Computed values

Cs2SiSbP in P-1, #2 | r2SCAN+rVV10 | magnetization M: 0.00 μB/atom
ScHTeS in Cmc21, #36 | HSE06+D3 | magnetization M: 0.00 μB/atom
lithium indium telluride in P3m1, #156 | HSE | theoretical minimum direct band gap: 1.57 eV; vs experiment: LiInTe2 (chalcopyrite, I-42d): band gap = 1.46 eV
erbium phosphate in Cmcm, #63 | PBEsol, harmonic | lowest Γ-point optical phonon frequency (PBEsol, negative if imaginary): 55 cm⁻¹ | PBEsol maximum zone-center phonon frequency without the nonanalytic term: 1072 cm⁻¹ | minimum phonon wavenumber over wave vectors that double the unit cell (DFT-PBEsol, negative when imaginary): 41 cm⁻¹ | most negative phonon frequency (PBEsol, 0 if no imaginary modes): 0 cm⁻¹ | maximum phonon frequency (PBEsol): 1163 cm⁻¹ | ⟨ωph⟩ from PBEsol: 466 cm⁻¹; vs experiment: ErPO4 (I41/amd): highest zone-centre phonon = 1060 cm⁻¹ (single crystal, 295 K, polarised Raman scattering)
Nb2MgH4 in R-3m, #166 | r²SCAN | enthalpy of formation: -0.15 eV atom⁻¹
K2SiTe4 in P-1, #2 | r2SCAN+rVV10 | magnetization M: 0.00 μB/atom
lithium calcium silicate in I-42m, #121 | r²SCAN | clamped-ion dielectric permittivity ε(∞): 2.90 | frequency of the lowest Γ-point optical mode: 193 cm⁻¹ | highest Γ-point phonon frequency including LO–TO splitting: 1002 cm⁻¹
Y2BaSi3O10 in P21/m, #11 | r²SCAN | magnetization M: 0.00 μB/atom
PbFCl-type bismuth oxybromide | r2SCAN+rVV10 (remark: without LO-TO splitting) | highest phonon wavenumber at q = 0 (without LO–TO splitting): 472 cm⁻¹
GaInCa in P63mc, #186 | r²SCAN | width of the energy window where the principal components of Re ε differ in sign: 0.00 eV | chroma: 5 | perceptual lightness L*: 87 | a* value: -2 | yellowness (b*): 4 | plasma energy (minimum over polarisation directions): 1.34 eV
Bi(TeO3)F in P21 | r2SCAN, of the electrons alone, at long wavelengths | birefringence magnitude: 0.138 | refractive index: 2.136
BaGeP2S6 in Pc, #7 | r2SCAN, of the electrons alone, at long wavelengths | birefringence magnitude: 0.299 | refractive index: 2.301
Ta2S in P4/nmm | r2SCAN+rVV10 | current spin polarisation (positive for majority spin): 0.0 % | vF (rms): 3.52 10⁵ m/s | smallest principal plasma frequency: 2.63 eV | resistivity scaling figure of merit ρ0 × λ: 17.5 10⁻¹⁶ Ω m² | resistivity times electron mean free path along the axis where the product is smallest: 14.4 10⁻¹⁶ Ω m² | worst-axis ρλ product: 30.8 10⁻¹⁶ Ω m²
Y3AsS2 in P-3m1, #164 | GGA-PBEsol | cell volume per atom: 21.5 A^3/atom
In2HgPtRa in I4mm, #107 | r2SCAN+rVV10 | cell volume per atom: 27.0 A^3/atom
AlInPbSe3 in P3m1, #156 | optB86b-vdW | magnetization M: 0.00 μB/atom
GaCa2Li in Fm-3m, #225 | r²SCAN | calculated density: 2.49 g/cm^3 | formation energy ΔEcp relative to the most competing phases: -4 meV atom⁻¹ | cohesive energy: 2.45 eV atom⁻¹ | N(EF): 0.55 per eV per atom
Cs2GeTe3 in C2/m, #12 | r2SCAN+rVV10 | calculated density: 4.53 g/cm^3 | cohesive energy: 2.99 eV atom⁻¹
LiSrP in P4/nmm | r2SCAN+rVV10 | magnetization M: 0.00 μB/atom
TaNiTe2 in Pmna | r2SCAN+rVV10 | enthalpy of formation: -0.42 eV atom⁻¹
Pb2O7I2 in Pc, #7 | r2SCAN+rVV10 | magnetization M: 0.00 μB/atom
SrCs2H2F2 in I4/mmm, #139 | r²SCAN | cell volume per atom: 25.3 A^3/atom
LiNaTeO4 in P2/m, #10 | r²SCAN (remark: without LO-TO splitting) | highest phonon wavenumber at q = 0 (without LO–TO splitting): 750 cm⁻¹
magnesium orthosilicate in I-42d, #122 | HSE | magnetization M: 0.00 μB/atom